Calculated properties

## KLaTi2O6 [Pmm2]
SevenNet-0+D3(BJ) (machine-learned potential) results
volume per atom: 12 A^3/atom

## CdZnSeS [P3m1]
Stillinger-Weber (force field) results
volume per atom: 24 A^3/atom

## alpha-Co [P63/mmc]
CHGNet 0.3.0 (machine-learned potential) results
volume per atom: 11 A^3/atom
observed: volume 11.08 Å³/atom (diffraction)

## Au3CuSn2Sb2 [P2], 2/2 superlattice
r²SCAN results
volume per atom: 22 A^3/atom

## Ba2TaSnO6 [Fm-3m], 1/1 superlattice
MACE-MPA-0 (machine-learned potential) results
volume per atom: 15 A^3/atom

## ZnCdS2 [P4/mmm], 1/1 superlattice
r²SCAN results
volume per atom: 19 A^3/atom

## Nb3Hg [Pm-3n]
LDA results
volume per atom: 17 A^3/atom

## CsLaHfZrO6 [Cm], 1/1 superlattice
r²SCAN results
volume per atom: 15 A^3/atom